Formula  Space group  Case  Theory  Remark  Result  measured
EuCo4P3  P4/mmm  -1% biaxial strain in the (001) plane  GGA-PBEsol  -  length of lattice vector a 3.606 angstrom; c lattice constant 8.073 angstrom; mass density 7.601 g/cc; mean distance to the closest neighbouring atom 2.270 angstrom; minimum first-shell coordination distance d_min of Co 2.159 angstrom; longest center-to-vertex distance in the Co coordination polyhedron 2.218 angstrom  -
C24H12  P21/c  at 3 GPa  r2SCAN+D3(BJ)  -  length of lattice vector a 9.541 angstrom; unit-cell edge length b 4.452 angstrom; c lattice constant 14.80 angstrom; mass density 1.686 g/cc; mean distance to the closest neighbouring atom 1.191 angstrom; minimum first-shell coordination distance d_min of C 1.076 angstrom  C24H12 (P21/c): a = 10.049, c = 16.094 Å (on the paper's own axes)
MgPb3S4  C2/m  -1% biaxial strain in the (001) plane  HSE  -  length of lattice vector a 13.43 angstrom; unit-cell edge length b 4.036 angstrom; c lattice constant 7.249 angstrom; mass density 6.668 g/cc; mean distance to the closest neighbouring atom 2.730 angstrom; minimum first-shell coordination distance d_min of Mg 2.650 angstrom  -
VPdAu  Pmmm  -1% uniaxial strain along [001]  r²SCAN  -  length of lattice vector a 2.810 angstrom; unit-cell edge length b 3.857 angstrom; c lattice constant 8.262 angstrom; mass density 13.14 g/cc; mean distance to the closest neighbouring atom 2.718 angstrom; minimum first-shell coordination distance d_min of Pd 2.664 angstrom  -
Gd4BiSbO4  P4/mmm  -  GGA-PBEsol  -  length of lattice vector a 3.855 angstrom; c lattice constant 13.40 angstrom; mass density 8.537 g/cc; mean distance to the closest neighbouring atom 2.490 angstrom  -
HfSeTe  I212121  -  HSE  -  length of lattice vector a 6.306 angstrom; unit-cell edge length b 6.502 angstrom; c lattice constant 11.21 angstrom; mass density 5.565 g/cc; mean distance to the closest neighbouring atom 2.580 angstrom  -
MnFe5Ni  R3m  -  GGA-PBEsol  doubtful  length of lattice vector a 2.425 angstrom; c lattice constant 41.91 angstrom; mass density 9.165 g/cc; mean distance to the closest neighbouring atom 2.418 angstrom  -
2H-YCuO2  -  -  HSE  -  length of lattice vector a 3.522 angstrom; c lattice constant 11.41 angstrom; mass density 4.999 g/cc; mean distance to the closest neighbouring atom 1.938 angstrom  a = 3.522, c = 11.42 Å (powder)
FeGaO4  I41md  -1.6% biaxial strain in the (001) plane  r²SCAN  -  length of lattice vector a 6.166 angstrom; c lattice constant 5.852 angstrom; mass density 5.660 g/cc; mean distance to the closest neighbouring atom 1.823 angstrom; minimum first-shell coordination distance d_min of Ga 1.888 angstrom; longest center-to-vertex distance in the Ga coordination polyhedron 1.960 angstrom  -
YScCu2O4  P-3m1  -1.2% biaxial strain in the (0001) plane  r²SCAN  -  length of lattice vector a 3.343 angstrom; c lattice constant 11.47 angstrom; mass density 4.861 g/cc; mean distance to the closest neighbouring atom 1.916 angstrom; minimum first-shell coordination distance d_min of Y 2.231 angstrom; longest center-to-vertex distance in the Y coordination polyhedron 2.231 angstrom  -
LaBiIn2O6  Pmn21  -  GGA-PBEsol  -  length of lattice vector a 8.164 angstrom; unit-cell edge length b 6.003 angstrom; c lattice constant 5.630 angstrom; mass density 8.106 g/cc; mean distance to the closest neighbouring atom 2.187 angstrom; minimum first-shell coordination distance d_min of O 2.142 angstrom  -
Gd2C  R-3m  -2% uniaxial strain along [0001]  GGA-PBEsol  -  length of lattice vector a 3.598 angstrom; c lattice constant 17.92 angstrom; mass density 8.097 g/cc; mean distance to the closest neighbouring atom 2.467 angstrom; minimum first-shell coordination distance d_min of C 2.467 angstrom; longest center-to-vertex distance in the C coordination polyhedron 2.467 angstrom  -
Ga5Al2As5Sb2  R3m  -  r²SCAN  -  length of lattice vector a 4.112 angstrom; c lattice constant 70.54 angstrom; mass density 4.923 g/cc; mean distance to the closest neighbouring atom 2.482 angstrom  -
thortveitite-type Mn2V2O7  -  -0.8% biaxial strain in the (001) plane  HSE  -  length of lattice vector a 6.704 angstrom; unit-cell edge length b 8.655 angstrom; c lattice constant 4.976 angstrom; mass density 3.833 g/cc; mean distance to the closest neighbouring atom 1.771 angstrom; minimum first-shell coordination distance d_min of Mn 2.111 angstrom  Mn2V2O7 (C2/m): a = 6.71, b = 8.726, c = 4.97 Å (on the paper's own axes); unstrained Mn2V2O7 (thortveitite type, C2/m): density = 3.79 g/cm³ (pycnometry)
TiMoS2Te2  P-6m2  +0.75% biaxial strain in the (0001) plane  rev-vdW-DF2  -  length of lattice vector a 3.461 angstrom; c lattice constant 12.63 angstrom; mass density 5.867 g/cc; mean distance to the closest neighbouring atom 2.599 angstrom; minimum first-shell coordination distance d_min of Ti 2.479 angstrom; longest center-to-vertex distance in the Ti coordination polyhedron 2.479 angstrom  -
C14H4S12  P-1  at 6 GPa  HSE06+D3  -  length of lattice vector a 5.778 angstrom; unit-cell edge length b 5.947 angstrom; c lattice constant 11.96 angstrom; mass density 2.505 g/cc; mean distance to the closest neighbouring atom 1.426 angstrom; minimum first-shell coordination distance d_min of H 1.080 angstrom  -